We ran PBEsol+D3(BJ) on GeC (P3m1) and found that its computed smallest direct gap is 3.145 eV.
When CuBO2 (No. 14) is calculated with hybrid DFT (HSE06), the computed smallest direct gap is 3.156 eV.
We ran HSE06@PBE on MgZn2O3 (No. 8) and found that its computed smallest direct gap is 3.154 eV. As measured, MgZn2O3 (alloy, P63mc) has a band gap of 3.99 eV (film, optical transmission).
When Pb2AlNbO6 (No. 123) (uniaxially strained by +3% along [110]) is calculated with HSE06@PBE, the computed smallest direct gap is 2.369 eV.
We ran DFT (LDA) on In2GeSiO7 (No. 8) (under biaxial strain of -1% in the (001) plane) and found that its computed smallest direct gap is 2.532 eV.
We ran DFT (PBEsol) on La2ScAlO6 (P4/mmm) and found that its computed smallest direct gap is 2.937 eV.
When ordered WS1.5Se0.5 (No. 156) (P = 1.5 GPa) is calculated with PBEsol0, the computed smallest direct gap is 2.583 eV.
When orthorhombic barium titanate (under biaxial strain of +1.2% in the (100) plane) is calculated with hybrid DFT (HSE06), the computed smallest direct gap is 4.618 eV. In experiments on unstrained BaTiO3 (tetragonal, P4mm), the smallest direct gap is 3.05 eV (single crystal, 298 K, from k^2 extrapolation, optical absorption edge).
We ran B3LYP+D4 on ordered Cd0.5Zn0.5O (No. 156) and found that its computed smallest direct gap is 1.847 eV.
We ran PBE0 on cubic BaF2 (Fm-3m) and found that its computed smallest direct gap is 9.380 eV. In the lab, BaF2 (Fm-3m) shows a smallest direct gap of 11.0 eV (fluorite, single crystal, Γ15-Γ1 interband transition, above exciton peak, reflection spectra).
We ran PBE0@PBE on ordered Ga0.5Al0.5Sb (No. 156) (uniaxially strained by -1.5% along [11-20]) and found that its computed smallest direct gap is 1.567 eV.
We ran DFT (PBE) on Cd3Pb5O8 (No. 44) and found that its computed smallest direct gap is 1.488 eV.
We ran HSE06@PBE on ordered Sn0.5Si0.5O2 (No. 14) (P = 8 GPa) and found that its computed smallest direct gap is 4.346 eV.
When Pb3STe2 (No. 164) is calculated with PBE+U, the computed smallest direct gap is 0.725 eV.
We ran PBE+D3(BJ) on HfZrSnS6 (No. 156) (using the HfZrSnSe6 cell parameters) and found that its computed smallest direct gap is 1.603 eV.
When silicon diselenide (SiSe2) (No. 72) (uniaxially strained by -3.6% along [001]) is calculated with DFT (LDA), the computed smallest direct gap is 1.573 eV.
We ran PBEsol+D3(BJ) on 3R-tungsten disulfide (No. 160) and found that its computed smallest direct gap is 2.037 eV. As measured, WS2 (R3m) has a smallest direct gap of 2.06 eV (3R, 77 K, A exciton transition energy, exciton binding not added).
When cubic lanthanum aluminate is calculated with DFT (LDA), the computed smallest direct gap is 3.545 eV. When LaAlO3 (R-3c) is measured, the band gap is 5.6 eV (single crystal, optical measurement).
When Sc2AlN3 (No. 71) is calculated with DFT (PBEsol), the computed smallest direct gap is 1.528 eV.
When GaIn2BN4 (No. 6) is calculated with HSE06@PBE, the computed smallest direct gap is 1.383 eV.
We ran SCAN on ordered ZnSe0.5Te0.5 (No. 6) (under biaxial strain of -2.25% in the (001) plane) and found that its computed smallest direct gap is 1.341 eV. In experiments on unstrained ZnSe0.5Te0.5 (alloy, F-43m), the band gap is 2.12 eV.
When a sheet of CdZnF4 (+1.2% uniaxial strain along a shortest lattice vector) is calculated with HSE06@PBE, the computed smallest direct gap is 6.361 eV.
When 3C-silicon carbide (No. 216) (+3% biaxial strain in (111), no Poisson relaxation) is calculated with PBE0@PBE, the computed smallest direct gap is 6.110 eV. Measurements on unstrained SiC (cubic, F-43m) find a smallest direct gap of 6.0 eV (300 K).
When InScO3 (No. 155) is calculated with DFT (PBE), the computed smallest direct gap is 2.975 eV.